{"compound": "NaLuS2", "space_group": "R-3m", "method": "SCAN", "cell volume per atom [A^3/atom]": 21.3, "expt.": "volume = 21.49 Å³/atom (293 K, diffraction)"}
{"compound": "hcp Co", "space_group": "P6₃/mmc", "method": "B3LYP", "cell volume per atom [A^3/atom]": 11.1, "expt.": "volume = 11.07 Å³/atom (diffraction)"}
{"compound": "Rb₃Ta₂AsS₁₁", "space_group": "Cc", "method": "rVV10", "cell volume per atom [A^3/atom]": 26.2, "expt.": "volume = 25.67 Å³/atom (100 K, diffraction)"}
{"compound": "Ni3Si", "space_group": "Pm-3m", "method": "BEEF-vdW", "cell volume per atom [A^3/atom]": 10.9}
{"compound": "Cs2ZnGe3Te8", "space_group": "P212121", "method": "r2SCAN0", "cell volume per atom [A^3/atom]": 38.2, "expt.": "volume = 35.86 Å³/atom (293 K, diffraction)"}
{"compound": "CsLu₇Se₁₁", "space_group": "Cmce", "method": "optB88-vdW", "cell volume per atom [A^3/atom]": 28.6, "expt.": "volume = 28.19 Å³/atom (293 K, diffraction)"}
{"compound": "GdB6", "space_group": "Pm-3m", "method": "PBEsol", "cell volume per atom [A^3/atom]": 9.8, "expt.": "volume = 9.93 Å³/atom (diffraction)"}
{"compound": "SiI₄", "space_group": "Pa-3", "method": "rev-vdW-DF2", "cell volume per atom [A^3/atom]": 41.2, "expt.": "volume = 42.98 Å³/atom (diffraction)"}
{"compound": "L12 NbRh₃", "method": "RPBE", "cell volume per atom [A^3/atom]": 15.0, "expt.": "volume = 14.43 Å³/atom (diffraction)"}
{"compound": "zinc-blende CdSe", "method": "vdW-DF3-opt2", "cell volume per atom [A^3/atom]": 28.8, "expt.": "CdSe (P63mc): volume = 28.05 Å³/atom (diffraction)"}
{"compound": "Cr2AlC MAX phase", "space_group": "P63/mmc", "method": "HSEsol", "cell volume per atom [A^3/atom]": 11.2}
{"compound": "hcp Tb", "method": "BLYP", "cell volume per atom [A^3/atom]": 33.5, "expt.": "volume = 32.13 Å³/atom (diffraction)"}
{"compound": "PbVO3Cl", "space_group": "Pnma", "method": "SCAN", "cell volume per atom [A^3/atom]": 15.9}
{"compound": "monoclinic NaSbS2", "space_group": "C2/c", "method": "vdW-DF2", "cell volume per atom [A^3/atom]": 26.2, "expt.": "NaSbS2 (P-1): volume = 23.95 Å³/atom (diffraction)"}
{"compound": "pseudobrookite MgTi₂O₅", "method": "HSE06", "cell volume per atom [A^3/atom]": 11.3, "expt.": "volume = 11.37 Å³/atom (diffraction)"}
{"compound": "CsSmGeSe₄", "space_group": "P2₁2₁2₁", "method": "HSEsol", "cell volume per atom [A^3/atom]": 30.9, "expt.": "volume = 31.04 Å³/atom (298 K, diffraction)"}
{"compound": "α-CuGaO₂", "method": "vdW-DF3-opt2", "cell volume per atom [A^3/atom]": 11.2, "expt.": "volume = 11.32 Å³/atom (diffraction)"}
{"compound": "TbB₄", "space_group": "P4/mbm", "method": "RPBE", "cell volume per atom [A^3/atom]": 10.4, "expt.": "volume = 10.25 Å³/atom (diffraction)"}
{"compound": "Pb₃Bi₂S₆", "space_group": "Cmcm", "method": "optB88-vdW", "cell volume per atom [A^3/atom]": 26.5, "expt.": "volume = 25.89 Å³/atom (diffraction)"}
{"compound": "YAlO₃", "space_group": "Pnma", "method": "vdW-DF-cx", "cell volume per atom [A^3/atom]": 10.2, "expt.": "YAlO3 (P63/mmc): volume = 12.34 Å³/atom (diffraction)"}
{"compound": "W₅B₂₁", "space_group": "P6₃/m", "method": "MS2", "cell volume per atom [A^3/atom]": 8.4}
{"compound": "YNiGe3", "space_group": "Cmmm", "method": "MS2", "cell volume per atom [A^3/atom]": 17.5}
{"compound": "NaCl-type LiI", "method": "r2SCANh", "cell volume per atom [A^3/atom]": 27.3, "expt.": "volume = 27.00 Å³/atom (diffraction)"}
{"compound": "CaMg₂Bi₂", "space_group": "P-3m1", "method": "r2SCAN", "cell volume per atom [A^3/atom]": 30.2, "expt.": "volume = 29.76 Å³/atom (diffraction)"}